Within PBEsol, the Li-Bi compound Li₅Bi in R32 is found to have a computed energy band gap of 0.00 eV.
Within PBEsol, the O3-NaO₂Rh(112̄0) surface (4.7 Å thin film) is found to have a computed energy band gap of 0.00 eV. When bulk NaO2Rh (R-3m) is measured, the band gap is 1.8 eV (298 K, UV-vis diffuse reflectance).
Within GFN1-xTB (tight binding), ordered Ge₀.₂Si₀.₈ in Cm is found to have a computed energy band gap of 0.40 eV. As measured, Ge0.2Si0.8 (alloy, amorphous) has an optical gap of 1.62 eV (film, hydrogenated (a-Si1-xGex:H), glow discharge).
Within r2SCAN, magnesium zinc cadmium telluride (Mg₃Zn₂CdTe₆) in P31m is found to have a computed energy band gap of 1.85 eV.
the ordered Mg₀.₅Zn₀.₅O(112̄0) surface in R3m (4.9 Å thin film) was studied in PBE+D3(BJ), where its computed energy band gap equals 2.21 eV. As measured, Mg0.5Zn0.5O (alloy, P63mc) has a band gap of 4.5 eV (film).
A sheet of Bi2Br3I3 in Cm (1 layer) was studied in PBE0@PBE, where its computed energy band gap equals 4.15 eV.
The (112̄0) surface of Pd-Ag compound PdAg₃ in P6̄m2 (4.2 Å thin film) was studied in r2SCAN, where its computed energy band gap equals 0.00 eV.
A two-dimensional (2D) nanosheet of MoOS in P4/nmm (2-layer stack) was studied in PBE+D3(BJ), where its computed energy band gap equals 0.00 eV.
ordered PbZr₀.₅Ti₀.₅O₃ in I4/m was studied in HSE06, where its computed energy band gap equals 3.34 eV.
Within r2SCAN, Heusler Cu₂InSc in Fm3̄m is found to have a computed energy band gap of 0.00 eV.
Within PBE+D3, a two-dimensional (2D) nanosheet of antimony(III) selenide (Sb₂Se₃) in Pnma (2-layer stack) is found to have a computed energy band gap of 0.75 eV. Experiment gives bulk Sb2Se3 (orthorhombic, Pnma) a band gap of 1.2 eV (0 K, approximate).
Within PBE+D3, ordered Cs₀.₅Rb₀.₅O in Imm2 is found to have a computed energy band gap of 1.80 eV.
Within PBE0, lithium mercury iodide (Li₂HgI₄) in P4̄2m is found to have a computed energy band gap of 3.24 eV.
Within r2SCAN, the ordered Y₂Se₀.₅S₀.₅Te₂(100) surface in Imm2 (6.7 Å thin film) is found to have a computed energy band gap of 0.32 eV.
Within HSE06, the (110) surface of Pb-Li-Sn compound PbLi₂Sn in Fm3̄m (7.4 Å thin film) is found to have a computed energy band gap of 0.00 eV.
the ordered Hf₀.₇₅Zr₀.₂₅N(100) surface in Imm2 (7.9 Å thin film) was studied in PBE, where its computed energy band gap equals 0.00 eV.
ordered WSe₁.₅S₀.₅ in Cm was studied in HSE06@PBE, where its computed energy band gap equals 1.31 eV.
Within HSEsol, Al₄Ga₂InO₁₂Sc in Pm is found to have a computed energy band gap of 4.65 eV.
A (111)-oriented slab of gold (Au) (t ≈ 12 Å, outermost Au atoms replaced with Pt) was studied in LDA+SOC, where its computed energy band gap equals 0.00 eV.
tin silicide (SnSi₅) in Imm2 was studied in HSE06@PBE, where its computed energy band gap equals 0.86 eV.
ordered BiSbSe₁.₅S₀.₅Te in Pm was studied in HSE06@PBE, where its computed energy band gap equals 0.92 eV.
Within LDA, a two-dimensional (2D) nanosheet of rhombohedral bismuth iodide in R3̄ (4-layer stack) is found to have a computed energy band gap of 2.26 eV. In experiments on BiI3 (6-layer polytype, R-3), the band gap is 2.8 eV (film, 1 layer, scanning tunnelling spectroscopy).
Within PBE, a (101̄0)-oriented slab of boron phosphide (BP) (t ≈ 8 Å, outermost B atoms replaced with Al) is found to have a computed energy band gap of 0.00 eV.
the diamond cubic silicon(110) surface in Fd3̄m (11.5 Å film with H-terminated surfaces) was studied in revTPSS, where its computed energy band gap equals 0.94 eV. Measurements on bulk Si (Fd-3m) find a band gap of 1.11 eV (298 K).